First-principles data

formula; symmetry; system; theory; remark; calculated E_gap [eV]; experimental value
rhombohedral GaAlNSb; R3m; same cell size and shape as GaAlNAs; PBE; -; 0.00; -
zinc blende CdSe; -; -; PBE0; -; 2.11; band gap 1.67 eV (zincblende)
tetragonal AlB2P2As; I-4m2; -; r²SCAN+D3(BJ); -; 0.83; -
rhombohedral InGaO3; R3c; -1.5% biaxial strain parallel to (11-20); HSE06@PBE; -; 3.06; unstrained InGaO3 (β-Ga2O3 type, C2/m): band gap 3.3 eV (approximate)
HfSnSSe3; -; sheet, +3% biaxial strain in its plane; LDA (VWN); doubtful: the gap is so narrow that the bands may be crossed or inverted; 0.02; -
rhombohedral AgLaO2; R-3m; -; PBE; -; 1.82; -
monoclinic B3Al2Sb5; C2; -; HSE06@PBE; -; 1.19; -
monoclinic In5AlAs6; Cm; +3% axial strain in the [100] direction; PBEsol; -; 0.00; -
VOCl; -; two-dimensional crystal, strained +2% along both in-plane axes; vdW-DF-C09; -; 0.00; -
monoclinic W2MoSi6; C2/m; +0.75% axial strain in the [100] direction; rev-vdW-DF2; -; 0.00; -
tetragonal ordered GaSb0.5As0.5; P-4m2; strained +3.38% in shear between [100] and [001]; PBEsol; doubtful: the gap is so narrow that the bands may be crossed or inverted; 0.11; unstrained GaSb0.5As0.5 (alloy, F-43m): band gap 0.81 eV
tetragonal Li2CaSiO4; I-42m; P = 7.5 GPa; HSE06@PBE; -; 7.75; -
tetradymite-type Sb2SeTe2; R-3m; +2.25% biaxial (0001) strain at constant perpendicular cell length; PBE+D3(BJ); -; 0.00; unstrained Sb2SeTe2 (R-3m): band gap 0.34 eV (296 K, optical transmission)
trigonal SnGeSi; P3m1; -; HSE06; -; 0.00; -
monoclinic Hf4Zr2CS5; Cm; -; PBE; -; 0.00; -
monoclinic InGa2Al3N6; Cm; -; PBEsol+D3(BJ); -; 1.91; -
trigonal ordered In0.25Ga0.75Se0.5S0.5; P3m1; +2% [11-20] uniaxial strain, lateral dimensions fixed; HSE06@PBE; -; 1.38; -
tetragonal ordered K0.5Cs0.5Cl0.5I0.5; P4/mmm; -; HSE06; -; 5.06; -
orthorhombic NbTiSi4; Amm2; -; LDA; -; 0.00; -
cubic perovskite BaTiO3; -; P = 4 GPa; HSE06; -; 3.33; BaTiO3 (Pm-3m) at ambient pressure: band gap 3.41 eV (thermal gap from high-temperature equilibrium conductivity (above 600 C), conductivity minimum vs PO2)
monoclinic ordered Hf0.25Ti0.75O2; Cm; strained +2.25% in shear between [100] and [010]; GFN1-xTB (tight binding); -; 1.97; -
ordered Sn0.5Ge0.5S; -; two-dimensional crystal, -0.75% in-plane uniaxial strain perpendicular to the shortest lattice vector; HSE06@PBE; -; 1.49; -
ordered InTe0.25S0.75; -; two-dimensional crystal; HSEsol; -; 2.47; -
orthorhombic HfZr2O6; Immm; -; r²SCAN; -; 3.98; -
Sr2PbSnO6; Fm-3m; -; HSE06; -; 1.06; -
2H-WSe2; -; +1.6% biaxial strain parallel to (0001); HSE06@PBE; -; 1.25; unstrained WSe2 (P63/mmc): band gap 1.25 eV (an indirect gap, at an unstated temperature)
NaLuS2; R-3m; -; HSE06@PBE; -; 3.30; -
orthorhombic ordered AlP0.5As0.5; Pmn2_1; -; GW (G0W0@PBEsol); -; 2.00; -
trigonal VTaNb2N4; P3m1; -; r²SCAN; -; 0.00; -
ferroelectric LiTaO3; -; +1% biaxial (0001) strain at constant perpendicular cell length; PBE0@PBE; -; 6.22; unstrained LiTaO3 (R3c): band gap 4.64 eV (optical absorption edge)
Ga4Br7; R-3m; +1.5% biaxial strain in the (0001) plane; HSE06@PBE; -; 2.80; -
orthorhombic BiSeCl; Pnma; P = 4.5 GPa; optB88-vdW; -; 1.06; -